C6H8O2 (C2/c): theory against experiment

Volume
- calculated, r2SCAN+rVV10: 8.634 Å³/atom
- calculated, PET-OMat-S+D3(BJ) (machine-learned potential): 8.775 Å³/atom
- lab: 9.31 Å³/atom (150 K, diffraction)